First-principles data

crystal & symmetry & system & functional & remark & result & measured \\
\hline
Ag$_7$Al$_3$ & P$\bar{1}$ & (100) face, 7.8 Å film & r2SCAN & - & theoretical E$_g$ 0.00 eV & - \\
Zr$_2$AlSi$_2$ & P$\bar{1}$ & Ga substituting for Al (GaAl), 1 in 6 & r2SCAN & - & DOS within ~0.4 eV of E$_F$ 0.419 states/eV per atom & - \\
Y2Co17 & R-3m & - & r2SCAN & - & cell length a 8.266 Å; c lattice constant 12.11 Å & a = 8.34, c = 12.19 Å (Th2Zn17 type) \\
Ti$_4$BiN$_2$S & P$\bar{6}$m2 & (11$\bar{2}$0) face, 6.4 Å film & PBEsol & - & DOS within ~0.2 eV of E$_F$ 0.681 states/eV per atom & - \\
Ca$_2$SiTe$_2$Se$_2$ & Cmmm & - & PET-OMat-S (machine-learned potential) & doubtful: the cell and its end members may not have kept one structure & mixing enthalpy with respect to Cmmm Ca$_2$SiSe$_4$ and Cmmm Ca$_2$SiTe$_4$ 61.76 meV/atom & - \\
Zn3SSeTe & Imm2 & (100) surface, 6.0 Å film & HSEsol & - & theoretical E$_g$ 2.36 eV & - \\
TiMoSi$_4$ & C2/m & (001) face, 21.2 Å film & HSE03 & doubtful: it includes the strain energy of another functional's geometry & specific surface energy 1.36 J m⁻² & - \\
BaPdN & P4$_2$/mmc & - & mBEEF & - & DOS within ~0.4 eV of E$_F$ 0.429 states/eV per atom & - \\
Cs$_2$TlRuF$_6$ & Fm$\bar{3}$m & - & mBEEF & - & DOS within ~0.2 eV of E$_F$ 0.832 states/eV per atom; near-E$_F$ spin polarization -100 %; maximum spin magnetic moment on a single atom 0.847 μB & - \\
MnIrPt$_2$ & P4/mmm & neutral Mn-on-Pt antisite defect (MnPt), 32-atom cell, from the pure elements & r2SCAN+rVV10 & - & defect formation enthalpy ΔH$_f$ -0.53 eV & - \\
TiCo$_2$Pt & P4$_2$/mmc & Zr substituting for Ti (ZrTi), 1 in 8 & PBEsol & - & ΔE$_{sub}$ 0.29 eV & - \\
NaCdSbS$_3$ & C2/c & (001) face, 16.5 Å film & SOGGA & - & theoretical direct band gap 1.393 eV & - \\
Pt7Ga2Sn & I4/mmm & (100) surface, 6.1 Å film & HSE06 & - & vacuum work function 5.03 eV & - \\
Sc$_4$Co$_2$Au & - & (0001) film, about 14 Å thick (on the ordered crystal's own axes), with Y for the outermost Sc & MS1 & - & vacuum work function 2.29 eV & - \\
Pd$_3$Au$_3$InSb & Pm & - & PBEsol & - & incompressibility 153 GPa & - \\
KScO$_2$ & P6$_3$/mmc & P substituting for O (PO), 1 in 16 & r2SCAN & - & net magnetic moment of the simulation cell (spin only) 1 μB; maximum spin magnetic moment on a single atom 0.523 μB & - \\
Ba$_3$V$_2$O$_8$ (barium orthovanadate) & R$\bar{3}$m & - & LC-ωPBE & - & theoretical largest spacing between adjacent energy levels near the Fermi level 11.14 eV; theoretical ε(lowest unoccupied) − ε(highest occupied) 11.14 eV & band gap = 3.8 eV (powder, diffuse reflectance) \\
Na$_2$AgCl$_3$ & I4/mmm & - & HSE06 & - & theoretical direct band gap 5.189 eV & - \\
MgAgBi & - & (110) film, about 12 Å thick, with Cu for the outermost Ag & BEEF-vdW & - & theoretical E$_g$ 0.00 eV & - \\
CuRuBr$_6$ & C2/m & sheet, 1 layer & mBEEF & - & maximum spin magnetic moment on a single atom 1.375 μB & - \\
Sc$_3$RhPt$_3$ & R$\bar{3}$ & - & PBEsol & - & DOS within ~0.4 eV of E$_F$ 0.509 states/eV per atom & - \\
NbAu$_4$ & I4/m & (110) face, 13.5 Å film & HSE06 & doubtful: it includes the strain energy of another functional's geometry & specific surface energy 1.12 J m⁻² & - \\
Mg$_2$Cd$_2$Te$_3$S & Cm & - & HSE06 & - & CBM effective mass 0.18 m_e & - \\
Y$_4$ScSb$_5$ & I4/m & (100) face, 19.1 Å film & PBEsol & - & DOS within ~0.2 eV of E$_F$ 0.147 states/eV per atom & - \\